Computed values

rhombohedral Ta7Pd6 (space group R-3m) was studied in MACE-MPA-0 (machine-learned potential) (remark: without LO-TO splitting), where its top optical phonon equals 316 cm-1. Within RPA@PBEsol, rhombohedral RuZrNbN2 (space group R3m) (remark: doubtful: it includes the strain energy of another functional's geometry) is found to have an energy of formation of -0.76 eV/atom. tetragonal Ca2VO4 (space group I-42d) (nonmagnetic calculation) was studied in SCAN+rVV10, where its volume equals 14.6 Å³/atom. Within LAK, cubic NbRuCoAl (space group F-43m) is found to have a calculated band gap of 0.00 eV. trigonal Nb2CSe2 (space group P-3m1) was studied in PBEsol+DMFT, where its largest lasting moment of a d shell in the paramagnet equals 0.071 μB, its largest instantaneous moment of a d shell equals 1.670 μB and its mass enhancement of the quasiparticles equals 1.056. orthorhombic SrNiF4 (space group Cmcm) (constrained to the SrHgF4 lattice) was studied in DFT-PBEsol, where its net moment equals 0.33 μB/atom. rutile ZnF2 (space group P42/mnm) was studied in SevenNet-0 (machine-learned potential), where its volume equals 12.2 Å³/atom. Measurements on it find a volume of 11.55 Å³/atom (diffraction). trigonal PtZrMoSe6 (space group P3m1) was studied in DFT-HSE06, where its calculated band gap equals 0.00 eV. Within DFT-HSE06, tetragonal Cs2MnCl5Br (space group I4mm) (spin-parallel state) is found to have a net moment of 0.33 μB/atom. Within HSE06+D3, rhombohedral CO2 (carbon dioxide) (space group R-3c) (at 1 GPa) is found to have a lattice constant a of 9.741 Å, a lattice constant c of 12.02 Å, a density of 1.775 g/cm³ and a mean distance to the nearest neighbour of 1.161 Å. When CO2 (solid, Pa-3) at ambient pressure is measured, the density is 1522 kg/m³ (213 K). Within DFT (LDA), Pd5Cu3 (space group P4/mmm) (remark: doubtful: it includes the strain energy of another functional's geometry) is found to have an energy of formation of -0.06 eV/atom. Ag3Mn3VS8 (space group R-3m) (+1.5% biaxial strain in the (0001) plane) was studied in BEEF-vdW, where its density of states within about 0.4 eV of the Fermi level equals 0.487 states/eV per atom, its spin polarisation near the Fermi level equals 41.05 % and its largest spin moment on one atom equals 3.533 μB. Within SevenNet-0+D3(BJ) (machine-learned potential), triclinic As4SO7 (space group P-1) (at 6 GPa) is found to have a volume of 12.8 Å³/atom. Within GLLB-SC, AsH4Br (space group P4/nmm) (on the lattice of PH4Br) is found to have a hole mass (harmonic mean over directions) of 1.204 m_e. Within EAM (force field), rhombohedral Co3Pt2Ni3 (space group R3m) is found to have a shear modulus (Hill average) of 58.45 GPa, a Young's modulus (Hill average) of 158.5 GPa, an elastic constant C11 of 281.1 GPa, an elastic constant C12 of 147.9 GPa, an elastic constant C13 of 125.2 GPa and an elastic constant C33 of 289.0 GPa. Within MACE-MPA-0 (machine-learned potential), B-tantalum pentoxide (space group C2/c) (under uniaxial strain of +0.75% in the [100] direction) is found to have an energy relative to the unstrained cell of 0.496 meV/atom and a uniaxial stress, positive in tension of 1.699 GPa.